* amorphous SiO2 with 4.1 OH per nm², C atom (in C4H10OSi; bonded to 3 H and O) of the adsorbed product of the step O-H* + O-Si(nPr)(OMe)2* → (O)2Si(nPr)(OMe)* + MeOH (earlier: Si(nPr)(OMe)3 binds at O-H and loses OMe as MeOH), coverage 0.69 per nm²: PBEsol ΔSCF on r2SCAN+rVV10 geometries (remark: not checked against measurements; one small patch, and a learned potential made the glass; the surface is metastable, as it has a lower form; the product may have lower forms) core-level C 1s binding-energy shift (relative to C bonded to 3 H and O in gaseous Si(nPr)(OMe)3) 0.15 eV
* reaction Ir(Cp)* → Ir* + (Cp)* on Al/Ir-terminated IrAl(110): optB88-vdW//rev-vdW-DF2 (remark: this method puts whole depositions too far uphill) reaction energy (each species adsorbed separately) 1.03 eV
* a-In–Ga–Zn–O with cation ratio In:Ga:Zn = 1:2:1, O atom (of a hydroxyl; neighbours Ga at 2.07 Å (which has 5 O), In at 2.23 Å (6 O), In at 2.25 Å (5 O); H at 0.978 Å; 0.98 Å from the defect) at interstitial H (charge +1; as a hydroxyl; nearest metals Ga at 2.5 Å, In at 2.7 Å, Zn at 2.7 Å, In at 2.9 Å and Ga at 2.9 Å), convolved with a 1 eV broadening function, energies calibrated on the observed peak of ZnO: r2SCAN with a full core hole (remark: such values missed their lab check; a learned potential made the glass) onset of the O K-edge absorption (where the cross-section reaches 0.25 Mb) 533.65 eV, centroid of the O K-edge absorption (over 528 to 548 eV) 539.68 eV, peak energy of the O K-edge absorption (1st of 3 peaks) 536.3 eV, peak energy of the O K-edge absorption (2nd of 3 peaks) 538.4 eV, peak energy of the O K-edge absorption (3rd of 3 peaks) 545.7 eV
* 2H-aluminum nitride, defect pair of a B-on-Al substitution and a Si-on-Al substitution, charge +1, atom: N with 1 Si at 1.72 Å and 2 Al at 1.88 to 1.89 Å, 1.7 Å from the defect: HSE06 ΔSCF on r2SCAN geometries (remark: such values missed their lab check) core-level N 1s binding-energy shift (relative to the perfect crystal) 0.07 eV
* bare Ru(0001), benzoic acid adsorbed, 1.01 nm² cell: transition-state theory on rev-vdW-DF2//r2SCAN+rVV10 (remark: this method missed its lab check on desorption) Arrhenius activation energy of molecular desorption (250 °C) 2.91 eV, log10 of the rate constant of molecular desorption in s⁻¹ (150 °C) -15.2, log10 of the rate constant of molecular desorption in s⁻¹ (250 °C) -8.6, log10 of the rate constant of molecular desorption in s⁻¹ (350 °C) -4.1, log10 of the rate constant of molecular desorption in s⁻¹ (450 °C) -0.9
* amorphous InGaZnO4, O atom (bonded to 1 In, 2 Ga and 1 Zn at 1.90 to 2.25 Å), quenched structure 3, no defects: r2SCAN with semicore states (remark: such values missed their lab check; a learned potential made the glass) quadrupole coupling C_Q of ¹⁷O 3.34 MHz
* dissociative electron attachment to gas-phase TaO(NH2)2 forming NH2⁻ and TaO(NH2): B2GP-PLYP-D3(BJ)//ωB97X-D3(BJ) (remark: not checked against measurements) thermochemical threshold energy at 0 K 4.04 eV
* hexagonal gallium nitride, defect pair of a B-on-Ga substitution and a Mg-on-Ga substitution, defect charge -1, C1 point symmetry: r2SCAN meta-GGA bond length B-N (the shortest at the defect) 1.593 Å, net spin moment 0 μB
* the gas-phase dissociation SnMe3(GeH3) → SnMe3 + GeH3: ωB97M-V//ωB97X-D3(BJ) (remark: not checked against measurements) bond dissociation energy at 0 K 2.76 eV
* a-Al2O3 (7.2 OH/nm²), reaction PhCOOH → C7H5O2* + H* (by O-H scission; PhCOOH = benzoic acid), 1.11 nm² supercell: optB88-vdW//r2SCAN+rVV10 (remark: r2SCAN+rVV10 missed its lab check on barriers; one patch of a glass that a learned potential made; other bonds change too; the slab has a lower form) transition-state energy (relative to the separated reactants) -1.29 eV
* P42/nmc HfO2 with 6.25 cation% Si layered plane by plane into adjacent cation planes normal to the polar phase's c-axis, Hf30Si2O64 periodic cell, no epitaxial constraint, relaxed lattice: r2SCAN meta-GGA (remark: the same calculation in r2SCAN+rVV10 missed its lab check; the tetragonal cell is distorted, and is tetragonal only on average; the cell is held, and may deform if free; linear only in small fields) mean static permittivity (at fixed strain) 38.0, lowest principal static permittivity (at fixed strain) 19.0, middle principal static permittivity (at fixed strain) 40.7, highest principal static permittivity (at fixed strain) 54.1
* clean (100) surface of TiN, surface Ti atom (bonded to 5 N, and to O of the adsorbate; 0.1 Å below the adsorbate-free surface's top heavy atom; one of 2 alike) beside the adsorbed product of the step Ru(dmbd)(CO)3 → Ru(dmbd)(CO)2* + CO* (dmbd = 2,3-dimethylbutadiene), adsorbate coverage of 0.86 per nm²: r2SCAN+rVV10 (remark: the product may have lower forms) shortest bond length Ti-N 2.06 Å, longest bond length Ti-N 2.12 Å, bond length Ti-O (to the adsorbate) 2.24 Å
* C [Fd-3m], vanadium (V, which isn't a vacancy) on C's site: DD-RSH-CAM (remark: this method missed its lab check on levels) emission width at 300 K (hole capture at charge -1) 0.23 eV
* otherwise H-covered Si(001)-2×1, with one Ge atom in the nearest like top site that isn't bonded to the site, reaction Ge2H6(g) → GeH3* + GeH3* (dissociative adsorption) at the two atoms of one dimer (bare Si and bare Si), 2.36 nm² cell: HSE06-D3(BJ)//r2SCAN+rVV10 (remark: not checked against measurements) adsorption energy before reaction (negative if bound) -0.72 eV, reaction energy (from the separated reactants to the product) -2.89 eV
* tetragonal Pd2Si2Sr [I4/mmm]: r2SCAN meta-GGA lattice constant a 4.308 Å, lattice constant c 9.969 Å; vs observed: a = 4.31, c = 9.876 Å (X-ray powder diffraction)
* substrate-free HfO2 film 12 cation layers thick, cut parallel to the (100) plane of the monoclinic P21/c crystal, adsorbate-free: r2SCAN+rVV10 (remark: not checked against measurements) surface energy (mean of both faces) 2.20 J/m², energy relative to the bulk monoclinic (P21/c) phase 311.5 meV per cation, magnitude of the difference between its faces' vacuum levels 0.00 eV